r2SCAN meta-GGA gives FeIr2Zn in P4/mmm, tetragonal an elastic modulus c11 of 340 GPa, an elastic modulus c12 of 209 GPa, an elastic modulus c13 of 197 GPa, an elastic modulus c33 of 338 GPa, an elastic modulus c44 of 143 GPa and an elastic modulus c66 of 149 GPa.
r2SCAN+U predicts that CoSO4 in P3_121, trigonal has a volume of 13 Å^3/atom. Experimentally, CoSO4 (Pnma) has a volume of 11.45 Å³/atom (diffraction).
r2SCAN+rVV10 gives C14H16 in P-1 an elastic modulus c45 of -0.5 GPa, an elastic modulus c46 of 1.7 GPa and an elastic modulus c56 of 1.2 GPa.
r2SCAN+rVV10 predicts that Y6Si2BiSe3 in C2/m, monoclinic has an unscreened Drude plasma energy of 3.06 eV, a smallest eigenvalue of the unscreened plasma frequency tensor of 2.88 eV, an energy of the lowest plasmon mode of 15.59 eV, an interband threshold energy E_ib of 0.66 eV, a solar absorptance α_s (opaque) of 62 % and a VLT (10 nm film) of 43 %.